* SnPdRhZr [F-43m]: DFT (r2SCAN) real part ε1 of the complex permittivity for 633 nm light 10, dielectric loss factor ε″ at 633 nm wavelength 14
* SnTiSr2O6 [C2/m]: DFT (r2SCAN) E(VB) − E(VB−1) 0.04 eV
* Rh9WV2 [R-3m]: DFT (r2SCAN) electric field gradient (EFG) Vzz at vanadium nuclei -1.23 ×10²¹ V/m², V-site field-gradient asymmetry parameter 0.00, magnitude of CQ(V) 1.55 MHz, highest NQR transition frequency for V 0.332 MHz, electric field gradient (EFG) Vzz at tungsten nuclei -5.10 ×10²¹ V/m², W-site field-gradient asymmetry parameter 0.00
* C6H5Cl3Se [P-1]: r2SCAN+rVV10 C24 -0.1 GPa, C25 0.7 GPa, C26 -0.2 GPa, C34 0.5 GPa, C35 -1.4 GPa, C36 -1.3 GPa
* Pd2VNb [P4/mmm]: DFT (r2SCAN) shear elastic modulus 80.8 GPa, Young modulus 211 GPa, ν 0.30, mass density 9.69 g/cm³, modulus of hydrostatic compression 177 GPa, universal anisotropy 1.8
* Ti2FeCu [Fm-3m]: r2SCAN with spin–orbit coupling Ti orbital moment for magnetization along the a axis -0.009 μ_B, Fe orbital moment for magnetization along the a axis 0.024 μ_B, Cu orbital moment for magnetization along the a axis 0.003 μ_B
* LiCeP4O12 [C2/c]: r2SCAN+U B0 56 GPa
* RuSr2SbO6 [P21/c]: r2SCAN shifted to the HSE06 gap calculated optical absorption onset relative to Eg 0.05 eV, absorption threshold for vertical transitions at α = 10 μm⁻¹ 2.04 eV, α_dir(589 nm) 22 per μm, ideal PCE at 0.5 μm absorber thickness (direct transitions only) 21.6 %
* Ni2Pd [I4/mmm]: DFT (r2SCAN) C11 305 GPa, C12 127 GPa, C13 177 GPa, C33 243 GPa, C44 126 GPa, C66 73.2 GPa
* Y3PtZn3Ge2 [P-62m]: DFT (r2SCAN) reflectance trough wavelength 480 nm, reflectivity at the bottom of the spectral dip 43 %
* ZnCo4Ge2 [R-3m]: DFT (r2SCAN) V/N 12.2 A^3/atom
* MgGa2Te4 [P-42m]: hybrid DFT (HSE06) calculated Eg^dir 1.48 eV, calculated electronic band gap Eg with SOC included 1.21 eV, calculated lowest direct bandgap including spin-orbit interaction 1.21 eV
* MnFe3Al2 [Cmmm]: DFT (r2SCAN) magnetic moment per atom 1.71 μB/atom
* Bi13O20 [I23]: DFT (r2SCAN) shear elastic modulus 32.8 GPa, Young modulus 82.6 GPa, ν 0.26, mass density 9.17 g/cm³, modulus of hydrostatic compression 57.2 GPa, universal anisotropy 0.54
* Zn4PtRhSi2 [P-6m2]: DFT (r2SCAN) mean Bader atomic volume of rhodium 18.7 Å3, mean Bader atomic volume of platinum 22.6 Å3, mean Bader atomic volume of zinc 12.5 Å3, mean Bader atomic volume of silicon 13.2 Å3
* InFeCu2S4 [I-42m]: DFT (r2SCAN) asymptotic Curie temperature -352 K
* Bi3LaSe6 [P21/m]: r2SCAN+rVV10 C46 3.2 GPa
* VTi3N [Pm-3m]: DFT (r2SCAN) formation enthalpy -0.80 eV atom⁻¹
* MnSb2N4H8S4 [C2/c]: r2SCAN+rVV10 m*_DOS,h 6.7 m_0, hole effective density of states (Nv) at 300 K 4.4e+20 per cm³, E(VB) − E(VB−1) in the spin channel of the valence-band maximum 0.02 eV
* CdPbGeO5 [C2/c]: hybrid DFT (HSE06) calculated Eg^dir 2.32 eV, calculated electronic band gap Eg with SOC included 2.27 eV, calculated lowest direct bandgap including spin-orbit interaction 2.33 eV
* Pd2Sr2Ge3 [Cmcm]: DFT (r2SCAN) small-sphere absorption in water over the 400–700 nm range 16 μm²/μm³, small-sphere absorption in water over the 700–1350 nm range 7.3 μm²/μm³
* DyVO4 (dysprosium vanadate) [I41/amd]: DFT (r2SCAN) E(VB) − E(VB−1) 0.06 eV
* SbAs [C2/m]: hybrid DFT (HSE06) calculated band gap 0.00 eV; vs expt.: SbAs (R3m): band gap 0 eV (metallic, no gap)
* Ir3Ni3Zr2 [Pmmm]: DFT (r2SCAN) average Zr Bader charge 1.75 e, average Ni Bader charge -0.19 e, average Ir Bader charge -0.98 e